Calculated properties

K4MgBi2 [R-3m] was studied in evGW0 from r2SCAN, where its evGW0 direct band gap equals 1.39 eV. Ge3N4 [I-43d] was studied in evGW0 from r2SCAN, where its evGW0 direct band gap equals 3.89 eV. ZnGa2GeP4 [No. 121] was studied in evGW0 from r2SCAN, where its evGW0 direct band gap equals 2.32 eV. Measurements on WMoSe2S2 (alloy, P63/mmc) find an optical gap of 1.74 eV (nanostructure, UV-Vis absorbance). WMoSe2S2 [P-6m2] was studied in evGW0 from r2SCAN, where its evGW0 direct band gap equals 1.32 eV. InGaSe3 [P61] was studied in evGW0 from r2SCAN, where its evGW0 direct band gap equals 2.72 eV. Within evGW0 from r2SCAN, IrP2 [No. 15] is found to have an evGW0 direct band gap of 1.72 eV. Within evGW0 from r2SCAN, Li2GeS3 [No. 36] is found to have an evGW0 direct band gap of 4.84 eV.